crystal	space group	case	functional	remark	result	expt.
AsB4NP2	P3m1, No. 156	at 7.5 GPa	r2SCAN0	doubtful	computed energy band gap 1.43 eV	-
MnFe3	Pmma	-	MACE-MPA-0 (machine-learned potential)	-	bulk modulus K 128 GPa	-
NiRu2	Pnma, No. 62	same cell size and shape as Co2Ni	r²SCAN	-	average nearest-neighbour interatomic distance 2.435 Å; mean distance between the ruthenium site and the 12 closest atoms 2.470 Å	-
K2VFCl4	P4/mmm	-	rSCAN	-	formation energy per atom -2.23 eV atom⁻¹	-
AgBGe4N4	P-43m, No. 215	-	DD-RSH-CAM	-	computed E_g^dir 2.975 eV	-
Al6CoCu3Ni2	Pm, No. 6	(001)-plane biaxial strain: +4.5%	LDA	-	electronic density of states near the Fermi level (within about 0.4 eV) 0.353 states/eV per atom; largest single-site spin moment (m_max) 0.000 μB	-
C9H3Cl2NO2S	C2/c, No. 15	-	TASK	-	computed E_g^dir 3.247 eV	-
TiCuB	P-3m1	+3% biaxial strain in the (0001) plane	GGA-PBEsol	-	computed energy band gap 0.00 eV	-
GaInNa2Te4	I-42m, No. 121	-	SCAN+rVV10	-	formation energy per atom -0.59 eV atom⁻¹	-
C2H18CdN2O12S2	P-1, No. 2	-	PET-OMat-S+D3(BJ) (machine-learned potential)	-	average volume per atom 9.0 Å3/atom	volume 9.09 Å³/atom (293 K, diffraction)
O1-nickel dioxide	-	uniaxially strained by -0.8% along [1-100]	rVV10	doubtful: it relaxed to a cell whose proportions differ from the given one's by over 8%	conduction-band effective mass 0.74 mₑ	-
B4 magnesium selenide	-	uniaxially strained by -1.5% along [1-100]	GGA-PBEsol	-	energy relative to the unstrained structure 0.750 meV per atom; σ_uniaxial (tensile > 0) -0.589 GPa	-
CoPd2	Cmcm, No. 63	-	r²SCAN	-	net spin moment 0.94 μB per atom	-
zirconium monosulfide (ZrS)	F-43m, No. 216	-	MS0	-	formation energy per atom -1.01 eV atom⁻¹	-
Al4Ga4S4SeTe3	P3m1, No. 156	[11-20] axis strained by -4.5%, remaining dimensions unchanged	r2SCAN+D3(BJ)	-	conduction-band effective mass 0.47 mₑ	-
Sc8ZrC6	R-3	at 1.5 GPa	HSE06	-	average volume per atom 16.0 Å3/atom	-
Li8Sn	I4/mmm, No. 139	-	LDA	-	formation energy per atom -0.20 eV atom⁻¹	-
zinc-blende CdS	F-43m	+3% uniaxial strain along [110]	optB88-vdW	-	average volume per atom 26.6 Å3/atom	unstrained CdS (F-43m): volume 24.81 Å³/atom (diffraction)
Ge2MoV2	P4/mbm, No. 127	-	PET-OMAD-S (machine-learned potential)	without LO-TO splitting	highest phonon wavenumber at q = 0 (without LO–TO splitting) 322 1/cm	-
Ge3SSe3Te2	P3m1, No. 156	(0001)-plane biaxial strain: -3.6%	r2SCAN+D3(BJ)	-	lattice parameter a 3.481 Å; c 19.70 Å; theoretical density 5.960 g/cc; average nearest-neighbour interatomic distance 2.583 Å; shortest Ge–X distance (X in the first shell) 2.435 Å; d_max from Ge to its first coordination shell 2.518 Å	-
AsInTeZn	R3m, No. 160	-	r²SCAN	-	conduction-band effective mass 0.05 mₑ	-
1T-palladium ditelluride	-	[0001]–[1-100] shear strain: +0.75%	AM05	-	electronic density of states near the Fermi level (within about 0.2 eV) 0.506 states/eV per atom; energy relative to the unstrained structure 0.059 meV per atom; shear stress τ 0.156 GPa	-
quartz (silica)	P3221, No. 154	[0001]–[11-20] shear strain: +3%	MVS	doubtful: the differences between the cells may be largely numerical noise or rounding	conduction-band effective mass 0.52 mₑ	SiO2 (amorphous): electron mass 0.5 m_e (film, tunnelling effective mass, thermally grown thin oxide, Fowler-Nordheim tunnelling)
HfTaAg	P4/nmm	-	GGA-PBEsol	-	average volume per atom 18.4 Å3/atom	-
Al3CoCu8Ti4	P4/mmm, No. 123	-	PET-OMat-S (machine-learned potential)	-	min. optical phonon freq. at Γ (imag. as negative) 47.64 1/cm	-
Mo2NbSi2V3	Pmm2, No. 25	-	HISS	-	computed energy band gap 0.00 eV	-
H4I2NiO2	Pmna, No. 53	at 2.5 GPa	LDA+U	-	largest single-site spin moment (m_max) 1.645 μB	-
Au3MnTi4	P4/mmm, No. 123	-	GGA-PBEsol	doubtful	net spin moment 0.08 μB per atom	-
ZnTa2O6	P42/mnm	+1% biaxial strain in the (100) plane	B3PW91	-	computed E_g^dir 4.677 eV; median ħω of optical transitions 8.979 eV	unstrained ZnTa2O6 (Pbcn): band gap 4.36 eV
GeO8Pb3	P2, No. 3	(001)-plane biaxial strain: -4.5%	GGA-PBEsol	-	energy relative to the unstrained structure 39.26 meV per atom; mean in-plane stress (negative in compression) -11.55 GPa	-
palladium disulfide (PdS2)	Pnnm, No. 58	(100)-plane biaxial strain: +1.2%	GGA-PBEsol	-	electronic density of states near the Fermi level (within about 0.2 eV) 0.564 states/eV per atom; energy relative to the unstrained structure 2.089 meV per atom; mean in-plane stress (negative in compression) 1.561 GPa	-
SrPtO3	P6322	-	HSE06	-	average volume per atom 15.4 Å3/atom	-